{"compound": "CdAlSbTe", "space_group": "R3m", "method": "hybrid DFT (HSE06)", "heat of formation [eV per atom]": -0.42}
{"compound": "orthorhombic Ti4SiC2", "space_group": "Cmcm", "method": "linear response in r2SCAN", "λep (r2SCAN)": 0.31}
{"compound": "monoclinic Li2HfSe3", "space_group": "C2/m", "method": "r2SCAN+rVV10", "theoretical density [g cm⁻³]": 5.89, "decomposition energy ΔEd (compound minus competing phases) [meV per atom]": -44, "cohesive energy Ec [eV per atom]": 4.53}
{"compound": "hexagonal NaAlPH", "space_group": "P63mc", "system": "(0001) surface plane", "method": "DFT (r2SCAN)", "remark": "may be polar", "surface energy [J/m2]": 1.31}
{"compound": "rhombohedral Tl2BaTe2", "space_group": "R-3m", "method": "hybrid DFT (HSE06)", "calculated smallest direct gap [eV]": 2.16, "bandgap calculated with spin–orbit coupling (SOC) [eV]": 1.62}
{"compound": "rhombohedral Ag2HfTeO6", "space_group": "R3", "system": "(0001) surface plane", "method": "DFT (r2SCAN)", "surface energy [J/m2]": 0.32}
{"compound": "LuBi2O4Br", "space_group": "P4/mmm", "method": "DFT (r2SCAN)", "volume per atom [Å³/atom]": 17.1, "experiment": "volume 16.82 Å³/atom (diffraction)"}
{"compound": "triclinic Ag2F5", "space_group": "P-1", "method": "hybrid DFT (HSE06)", "heat of formation [eV per atom]": -1.07}
{"compound": "InGaSeS2", "space_group": "Cmc21", "method": "HSE06+D3", "heat of formation [eV per atom]": -0.75}
{"compound": "InAl2N3", "space_group": "Cmc21", "method": "DFT (r2SCAN)", "volume per atom [Å³/atom]": 11.9}
{"compound": "CaCu3Sn4O12", "space_group": "Im-3", "method": "r2SCAN+U", "maximum magnetic moment on an individual atom [μ_B]": 0.70, "Js [T]": 0.16, "lowest energy among non-FM spin configurations, referenced to FM [meV per magnetic atom]": 1}
{"compound": "monoclinic NiPdGe2", "space_group": "P21/m", "method": "PBEsol+DMFT at 600 K with a fixed double counting, paramagnetic", "DMFT spectral gap in the paramagnetic state [eV]": 0.0, "ratio of the DMFT effective mass to the band mass": 1.12, "DMFT Sommerfeld coefficient Cel/T per formula unit [mJ/(mol K²)]": 3.6, "maximum instantaneous local moment along a single axis (DMFT) [μ_B]": 0.99, "maximum persistent local magnetic moment along one axis in the paramagnetic state (DMFT) [μ_B]": 0.05}